Crystal; Space group; System; Method; Remark; Result; lab value
Te2 W1; -; atomically thin sheet; DFT-PBE; -; E_vac − E_CBM 3.35 eV; -
cubic Au1 Ga1 Lu1 Sc1; F-43m, no. 216; -; DFT (LDA); -; atomic volume 19.2 Å³/atom; -
LiCl; P63/mmc; -; GLLB-SC; -; average electron effective mass 0.50 m_e; -
trigonal Co2 Pt1 Si6; P-3m1, no. 164; -; PET-OMat-S (machine-learned potential); -; atomic volume 13.9 Å³/atom; -
trigonal Ca1 Cr1 F6 In1; P321, no. 150; -; PBE+U; -; atomic volume 16.6 Å³/atom; -
cubic Mo3 Ni1; Pm-3m, no. 221; -; DFT-PBEsol; -; "theoretical density 10.24 g/cm³; average distance from each atom to its closest neighbor 2.709 Å; lattice parameter along the a axis 3.831 Å; average of the 12 shortest interatomic distances from the Mo site 2.709 Å"; -
monoclinic Ca1 Cl4 Mg1; C2/m, no. 12; ε_[010] = +2%, uniaxial; PET-OMAD-S+D3(BJ) (machine-learned potential); -; lowest zone-center optical phonon frequency (negative if imaginary) 73.88 cm⁻¹; -
tetragonal ordered Ta0.75Nb0.25Al; I4/mmm, no. 139; lattice fixed to that of Ta3NbRu4; DFT-PBE; -; near-Fermi-level density of states (DOS, window half-width ≈ 0.2 eV) 0.701 states/eV per atom; -
orthorhombic Ge2 La3 N3 O4; Immm, no. 71; -; DFT-PBE; -; "theoretical density 7.098 g/cm³; average distance from each atom to its closest neighbor 2.147 Å; lattice parameter along the a axis 3.797 Å; b-axis lattice constant 3.882 Å; c-axis lattice parameter 21.20 Å; average of the 6 shortest interatomic distances from the Ge site 2.012 Å"; -
trigonal C1 Ge1 Si1 Sn1; P3m1, no. 156; -; PW91; -; near-Fermi-level density of states (DOS, window half-width ≈ 0.2 eV) 0.067 states/eV per atom; -
monoclinic Ge1 O2; C2/c, no. 15; -; DFT-PBE; -; shortest Ge nearest-neighbor distance 1.737 Å; -
monoclinic As1 Au2 O8 P1; C2, no. 5; +1% (001) biaxial strain; DFT-PBE; -; "energy relative to the unstrained structure 0.285 meV atom⁻¹; mean in-plane stress σ∥ (positive = tensile) 0.509 GPa"; -
hexagonal Br3 Mo1; P63/mcm, no. 193; -0.8% (10-10) biaxial strain; PBE+D3(BJ); -; "near-Fermi-level density of states (DOS, window half-width ≈ 0.2 eV) 0.138 states/eV per atom; spin polarization near EF 28.10 %; largest atomic spin magnetic moment 1.757 Bohr magnetons; energy relative to the unstrained structure 0.830 meV atom⁻¹; mean in-plane stress σ∥ (positive = tensile) -0.503 GPa"; -
monoclinic O4 Sc1 Ta1; C2/c, no. 15; -; RPBE; doubtful: it includes the strain energy of another functional's geometry; E_f -2.92 eV/atom; -
tetragonal In2 N5 Sc2 Y1; I4mm, no. 107; -; HSEsol; -; calculated E_gap 1.64 eV; -
orthorhombic K1 La1 O6 Zr2; Pmm2, no. 25; lattice fixed to that of KLaTi2O6; DFT-PBE; -; static εr 34.4; -
L11 NiCu; -; -; PW91; -; total magnetic moment per atom 0.00 μB per atom; -
SiGe; R-3m; -; GW (G0W0@PBE); -; calculated smallest direct gap 1.391 eV; -
S1 Sb4 Se3 Te2; -; atomically thin sheet; DFT-PBEsol; -; ionization potential (IP) 5.22 eV; -
tetragonal La2 O6 Sn1 Zn1; P4/mmm, no. 123; -; DFT-PBEsol; -; "theoretical density 7.207 g/cm³; average distance from each atom to its closest neighbor 2.128 Å; lattice parameter along the a axis 3.981 Å; c-axis lattice parameter 8.111 Å; average of the 2 shortest interatomic distances from the Sn site 1.990 Å"; -
orthorhombic Ge6 Nb1 Zr2; C222, no. 21; -; PET-OMat-S (machine-learned potential); -; atomic volume 17.7 Å³/atom; -
glaserite K3NaS2O8; -; pressure: 10 GPa; DFT-PBEsol; -; relative volume variation -16.23 %; -
rock-salt BaO; -; -; DFT-PBE; -; atomic volume 21.6 Å³/atom; -
cubic BaTiO3; Pm-3m, no. 221; (001) biaxial strain, ε∥ = -4.5%, ε⊥ = 0; DFT-PBEsol; doubtful; directionally averaged hole effective mass (harmonic mean) 1.089 m_e; -
rhombohedral In1 P1; R-3m, no. 166; -; DFT-PBE; -; atomic volume 26.7 Å³/atom; In1 P1 (F-43m): volume 25.03 Å³/atom (diffraction)
monoclinic C3 Nb1 Ta1 V1; C2/m, no. 12; ordered C2/m structure with 67% unlike-atom pairs; r2SCAN+rVV10; -; calculated E_gap 0.00 eV; -
hexagonal O9 Pb1 Sr3 V2; P-62c, no. 190; -; DFT-r2SCAN; -; total magnetic moment per atom 0.00 μB per atom; -
rhombohedral Co4 Ga1 Mn2 Sn1; R-3m, no. 166; -; MACE-MPA-0 (machine-learned potential); -; E_f -0.18 eV/atom; -
orthorhombic Ge2 N2 O1; Cmc21, no. 36; -1.2% (100) biaxial strain; HSE06@PBE; -; calculated E_gap 4.13 eV; -
Sr2MoO4; I4/mmm; at 6 GPa; revPBE; -; near-Fermi-level density of states (DOS, window half-width ≈ 0.2 eV) 0.333 states/eV per atom; -
trigonal Mo1 Re1 Se3 Te1; P3m1, no. 156; -; rev-vdW-DF2; -; total magnetic moment per atom 0.00 μB per atom; -
orthorhombic Cr1 Li2 O4; Cmcm, no. 63; -; PBE+U; -; directionally averaged hole effective mass (harmonic mean) 1.967 m_e; -